DFT results

With HSE06, we obtain for hexagonal scandium aluminum oxide (Sc<sub>2</sub>AlO) (P6<sub>3</sub>/mmc) a C<sub>33</sub> of 223.7 GPa, a C<sub>44</sub> of 99.12 GPa, a Voigt-Reuss-Hill Poisson ratio ν<sub>VRH</sub> of 0.202, a speed of sound (longitudinal, polycrystalline) of 8.079 km s⁻¹, a transverse sound velocity v<sub>t</sub> of the polycrystalline aggregate of 4.937 km s⁻¹ and a θ<sub>D</sub>^el of 649.9 K.

With PBEsol+D3(BJ), we obtain for tetragonal rubidium silver bromide (RbAgBr<sub>2</sub>) (P4/nmm) a formation enthalpy of -1.2 eV per atom.

With r2SCAN, we obtain for alpha-Mg<sub>2</sub>C<sub>3</sub> a volume of 13 Å³/atom.

With PBEsol, we obtain for monoclinic sodium magnesium zirconium selenide (Na<sub>2</sub>MgZrSe<sub>4</sub>) (P2/m) (+1% equibiaxial strain in (010)) a volume of 23 Å³/atom.

As measured, SnO2 (rutile, P42/mnm) has a Debye temperature of 563 K. Calculations on orthorhombic tin oxide (SnO<sub>2</sub>) (Fddd) with PET-OMAD-S (machine-learned potential) yield a θ<sub>D</sub>^el of 379.9 K.

With PET-OMAD-S (machine-learned potential), we obtain for monoclinic B<sub>3</sub>PAsSb (Cm) (+0.8% strain applied along the [100] axis) a directionally averaged lattice thermal conductivity κ<sub>L</sub> at room temperature of 133.9 W m⁻¹ K⁻¹ and a directionally averaged lattice thermal conductivity at room temperature without isotope scattering of 149.4 W m⁻¹ K⁻¹.

With LDA, we obtain for tetragonal ordered In<sub>0.8</sub>Al<sub>0.2</sub>As (I-4m2) a volume of 26 Å³/atom.

Calculations on orthorhombic barium strontium mercury arsenide (BaSrHgAs<sub>2</sub>) (Cmc2<sub>1</sub>) with LDA (remark: doubtful: the gap is so narrow that the bands may be crossed or inverted) yield a computed lowest direct bandgap of 0.025 eV.

With PET-MAD-S 1.6 (machine-learned potential), we obtain for rhombohedral barium strontium copper germanide (BaSrCuGe) (R3m) a lowest optical phonon frequency at Γ (imaginary shown as negative) of 68.90 1/cm.

Experimentally, Zn0.5Cd0.5Se (alloy, F-43m) has a band gap of 2.1 eV (experimental value quoted from Adachi's 2009 compilation). Calculations on trigonal ordered Zn<sub>0.5</sub>Cd<sub>0.5</sub>Se (P3m1) (3:3 superlattice) with HSE06 yield a computed band gap E<sub>g</sub> of 1.7 eV.

Calculations on rhombohedral ordered Zn<sub>0.2</sub>Cd<sub>0.8</sub>S<sub>0.4</sub>Se<sub>0.6</sub> (R3m) (-2% equibiaxial strain in (0001)) with Stillinger-Weber (force field) yield a strain energy per atom of 8.595 meV per atom and an average in-plane normal stress (+ tensile, − compressive) of -2.748 GPa.

In the lab, PtS (P42/mmc) at ambient pressure shows a volume of 18.36 Å³/atom (diffraction). Calculations on cooperite (PtS) (at p = 6 GPa) with PET-OMat-S (machine-learned potential) yield a volume of 18 Å³/atom.